{"formula": "rhombohedral ordered AlSb0.5As0.5", "sg": "R-3m, no. 166", "xc": "SOGGA", "remark": "without LO-TO splitting", "top zone-centre optical mode [cm^-1]": 384}
{"formula": "tetragonal Al2TaZn", "sg": "I4/mmm, no. 139", "xc": "hybrid DFT (HSE06)", "heat of formation [eV/atom]": -0.2}
{"formula": "trigonal CuIn2Ni2", "sg": "P3m1, no. 156", "xc": "DFT-LDA", "remark": "doubtful: it includes the strain energy of another functional's geometry", "heat of formation [eV/atom]": -0.1}
{"formula": "tetragonal Fe7Pd9", "sg": "I4/mmm, no. 139", "xc": "DFT (PBEsol)", "remark": "not the ground state", "average volume per atom [Å³/atom]": 13}
{"formula": "orthorhombic Co5Hf", "sg": "Cmmm, no. 65", "xc": "DFT (r2SCAN)", "average volume per atom [Å³/atom]": 12}
{"formula": "C2F4", "sg": "P21/c", "xc": "HSE06+D3", "computed direct gap Eg,dir [eV]": 6.477}
{"formula": "Ag2Au5", "sg": "R-3m", "xc": "DFT (PBEsol)", "lowest Γ-point phonon frequency excluding acoustic modes (imaginary reported as negative) [cm^-1]": 24.37}
{"formula": "V4C2AsSe", "sg": "P-6m2", "xc": "DFT (r2SCAN)", "heat of formation [eV/atom]": -0.7}
{"formula": "Ta2MnPt9", "sg": "P4/mmm", "xc": "AM05", "magnetic moment per atom [μ_B/atom]": 0.4}
{"formula": "tetragonal Cu12In3Sn", "sg": "P4/mmm, no. 123", "xc": "SevenNet-l3i5 (machine-learned potential)", "lowest Γ-point phonon frequency excluding acoustic modes (imaginary reported as negative) [cm^-1]": 39.23}
{"formula": "triclinic HfSe2Te6TiV2", "sg": "P1, no. 1", "case": "at the lattice parameters of HfTiZr2Se2Te6", "xc": "HSE06+D3(BJ)", "magnetic moment per atom [μ_B/atom]": 0.3}
{"formula": "rhombohedral Co2Fe2Pd3", "sg": "R3m, no. 160", "case": "biaxially strained by +1.6% in the (0001) plane", "xc": "DFT (r2SCAN)", "density of states within about 0.2 eV of the Fermi energy [states/eV per atom]": 0.587, "spin polarization near the Fermi level [%]": -50.56, "maximum spin magnetic moment on a single atom [Bohr magnetons]": 3.200, "strain energy [meV/atom]": 6.185, "average in-plane stress (tensile positive) [GPa]": 4.598}
{"formula": "Na2MgGeS4", "sg": "I-42m", "xc": "PET-MAD-S 1.6+D3(BJ) (machine-learned potential)", "heat of formation [eV/atom]": -1.2}
{"formula": "hexagonal CaGa4Mg", "sg": "P6/mmm, no. 191", "xc": "PET-OMAD-S (machine-learned potential)", "lowest Γ-point phonon frequency excluding acoustic modes (imaginary reported as negative) [cm^-1]": 62.17}
{"formula": "AlGa4NP4", "sg": "P1", "case": "-1.6% biaxial strain in the (001) plane", "xc": "hybrid DFT (HSE06)", "maximum distance from P to its first-shell neighbors [Å]": 2.365, "(001) out-of-plane strain [%]": 1.192}
{"formula": "Hf3SnO2", "sg": "C2/m", "xc": "rMS-RPBEl", "remark": "doubtful: it includes the strain energy of another functional's geometry", "heat of formation [eV/atom]": -1.4}
{"formula": "monoclinic Cu4HgSe6Sn2Te2Zn", "sg": "Cm, no. 8", "case": "ε_[010] = +1.5%, uniaxial", "xc": "DFT (r2SCAN)", "maximum distance from Sn to its first-shell neighbors [Å]": 2.796, "mean ε_trans [%]": -0.496}
{"formula": "trigonal Hf3Se7SnTe", "sg": "P3m1, no. 156", "case": "(0001) in-plane biaxial strain of +2.4%, no out-of-plane cell relaxation", "xc": "r2SCAN+rVV10", "remark": "doubtful: the average over energy may be far from the value at the Fermi level itself, and can even change the other way", "density of states within about 0.4 eV of the Fermi energy [states/eV per atom]": 0.109}
{"formula": "Cs2Na2NiPdSe4", "sg": "Pmm2", "xc": "PET-OMat-S (machine-learned potential)", "remark": "without LO-TO splitting", "top zone-centre optical mode [cm^-1]": 255}
{"formula": "tetragonal Co6GeV", "sg": "P4/mmm, no. 123", "case": "biaxially strained by -0.5% in the (001) plane", "xc": "DFT (r2SCAN)", "remark": "doubtful", "magnetic moment per atom [μ_B/atom]": 0.8}
{"formula": "tetragonal Be2CdHgS4", "sg": "I-42m, no. 121", "xc": "DFT (r2SCAN)", "heat of formation [eV/atom]": -0.8}
{"formula": "monoclinic BeCdHg4Te8Zn2", "sg": "Cm, no. 8", "case": "under an applied pressure of 1 GPa", "xc": "rSCAN", "computed direct gap Eg,dir [eV]": 0.399}
{"formula": "Ba3GeO", "sg": "Pnma", "case": "+1.2% shear strain between [001] and [100]", "experiment": "Ba3GeO (Pnma): optical gap 0.58 eV (at an unstated temperature, by diffuse reflectance, on a polycrystal)", "xc": "evGW0@PBEsol", "computed direct gap Eg,dir [eV]": 0.440}
{"formula": "zinc metasilicate ilmenite", "case": "ε_[0001] = +2.4%, uniaxial", "experiment": "unstrained ZnSiO3 (C2/c): volume 11.05 Å³/atom (diffraction)", "xc": "DFT (PBEsol)", "average volume per atom [Å³/atom]": 9}